Calculated properties

Compound & Symmetry & Case & Functional & Remark & Result & experiment \\
\hline
rhombohedral Co-Pd-Ni compound Co₂PdNi₄ & #166 & - & GGA-PBE & doubtful & enthalpy of formation 0.06 eV atom⁻¹ & - \\
tetragonal HfO₂ (hafnium oxide) & #137 & under uniaxial strain of +1% in the [001] direction & GW (G₀W₀@PBE) & - & calculated VBM–CBM gap 6.16 eV & unstrained HfO2 (phase not stated): band gap = 6.0 eV \\
cubic SnSi₃C₄ & #215 & - & GGA-PBE & - & me* 0.56 m_e & - \\
TiMo2NbSi4 & Pmm2 & - & PET-MAD-S 1.6 (machine-learned potential) & - & enthalpy of formation -0.30 eV atom⁻¹ & - \\
cubic Pt-Mn-Ga compound Pt₂MnGa & #225 & in the unit cell of Co₂MnGa & GGA-PBEsol & - & average nearest-neighbour interatomic distance 2.449 Å; Pt-site bond length averaged over the 8 nearest neighbours 2.449 Å & - \\
perovskite CoSrO₃ & - & - & GGA-PBEsol & - & magnetic moment per atom 0.52 μB/atom & saturation moment per atom = 0.5 μB (cubic perovskite) \\
tetragonal La₂NiZrO₆ (lanthanum nickel zirconium oxide) & #123 & - & GGA-PBEsol & - & enthalpy of formation -2.83 eV atom⁻¹ & - \\
monoclinic SnCSiO₆ & #3 & - & MACE-MPA-0 (machine-learned potential) & without LO-TO splitting & highest phonon wavenumber at q = 0 (without LO–TO splitting) 1114 cm⁻¹ & - \\
rhombohedral WK₂Br₃I₃ & #160 & - & GGA-PBE & - & density of states within about 0.2 eV of the Fermi energy 1.191 states/eV per atom & - \\
BiSb₃Se₆ & - & freestanding sheet & revPBE & - & ionisation energy 5.36 eV & - \\
TaNbP2 & Cc & - & GGA-PBE & doubtful: it includes the strain energy of another functional's geometry & enthalpy of formation -1.00 eV atom⁻¹ & - \\
orthorhombic TiHf₂NbO₈ (titanium hafnium niobium oxide) & #47 & (100) biaxial strain, ε = +2.4% & GGA-PBEsol & - & volume 12.1 Å³ per atom & - \\
trigonal CdZnTe₂ (cadmium zinc telluride) & #156 & - & Stillinger-Weber (force field) & - & volume 31.0 Å³ per atom & - \\
beta-tin Si & I41/amd & +2.4% uniaxial strain along [110] & GGA-PBEsol & - & calculated VBM–CBM gap 0.00 eV & unstrained Si (Fd-3m): band gap = 1.1 eV (bulk) \\
SrTiSi2 & Pmc21 & - & GGA-PBE & - & density of states within about 0.2 eV of the Fermi energy 0.850 states/eV per atom; Voigt–Reuss–Hill shear modulus 33.04 GPa; Hill Young's modulus EH 82.99 GPa & - \\
tetragonal Pb₂TiNbO₆ (lead titanium niobium oxide) & #123 & - & PET-OMat-S (machine-learned potential) & - & volume 13.3 Å³ per atom & - \\
bridgmanite (MgSiO₃) & - & 2.5 GPa & r2SCAN meta-GGA & - & mass per unit volume 4.150 g cm⁻³; average nearest-neighbour interatomic distance 1.828 Å; d_min(Mg–any atom) 2.007 Å & MgSiO3 (bridgmanite, GdFeO3-type perovskite, Pnma) at ambient pressure: density = 4.1 g/cm³ \\
tetragonal Zr₂Hf₄SiGeO₁₆ & #115 & - & MACE-MPA-0+D3(BJ) (machine-learned potential) & without LO-TO splitting & highest phonon wavenumber at q = 0 (without LO–TO splitting) 930 cm⁻¹ & - \\
NbVN2 & Imm2 & - & GGA-PBEsol & - & enthalpy of formation -1.34 eV atom⁻¹ & - \\
Cs2CuScI6 & Fm-3m & on the lattice of Cs2CuAlI6 & GGA-PBE & - & calculated VBM–CBM gap 1.51 eV & - \\
hexagonal MoWAs₂I₂ & #187 & - & rev-vdW-DF2 & - & volume 21.7 Å³ per atom & - \\
CaCdPt5Zn5 & P3m1 & - & MACE-MPA-0 (machine-learned potential) & without LO-TO splitting & highest phonon wavenumber at q = 0 (without LO–TO splitting) 257 cm⁻¹ & - \\
MoSe₂ (molybdenum selenide) & - & freestanding sheet, +1% uniaxial strain along the shortest lattice vector & rev-vdW-DF2 & without LO-TO splitting & highest phonon wavenumber at q = 0 (without LO–TO splitting) 343 cm⁻¹ & - \\
Ca2ZrSnO6 & P4/mmm & - & MACE-MPA-0 (machine-learned potential) & - & volume 13.9 Å³ per atom & - \\
trigonal Ga₃LiNa₂S₃Se₃ & #159 & - & WC & - & hole effective mass (harmonic mean over directions) 0.455 m_e & - \\
rhombohedral MgMnS₂ (magnesium manganese sulfide) & #160 & - & SevenNet-0 (machine-learned potential) & not the ground state & frequency of the lowest Γ-point optical mode (negative values denote imaginary frequencies) 80.68 cm⁻¹ & - \\
monoclinic AlInSe₂Te & #8 & - & PBE+D3(BJ) & - & volume 25.5 Å³ per atom & - \\
SnSiF₈ & - & freestanding sheet & HSEsol & - & calculated Eg (direct) 6.582 eV & - \\
K2CuBiBr6 & Fm-3m & at 2 GPa & RPBE & - & frequency of the lowest Γ-point optical mode (negative values denote imaginary frequencies) -47.07 cm⁻¹ & - \\
Zr2NbCN2 & Immm & - & PET-MAD-S 1.6 (machine-learned potential) & - & Voigt–Reuss–Hill shear modulus 142.5 GPa; Hill Young's modulus EH 351.9 GPa & - \\
O3-type CrNaS₂ & #166 & - & r2SCAN meta-GGA & - & volume 17.9 Å³ per atom & volume = 17.77 Å³/atom (300 K, diffraction) \\
tetragonal PbCaRu₂O₆ (lead calcium ruthenium oxide) & #121 & - & SevenNet-0 (machine-learned potential) & without LO-TO splitting & highest phonon wavenumber at q = 0 (without LO–TO splitting) 558 cm⁻¹ & - \\